Simulation summary

Compound, Symmetry, System, Functional, Remark, Result, experiment
β-Ge3N4, -, -, PBE, doubtful: it includes the strain energy of another functional's geometry, formation energy per atom 0.0 eV per atom, Ge3N4 (phase not stated): formation enthalpy -61.9 kJ/mol (298 K)
Be2RbBO3F2, R32, constrained to the CsBe2BO3F2 lattice, HSE06@PBE, -, calculated E_g^dir 7.444 eV, unstrained Be2RbBO3F2 (R32): optical gap 7.75 eV (UV absorption edge)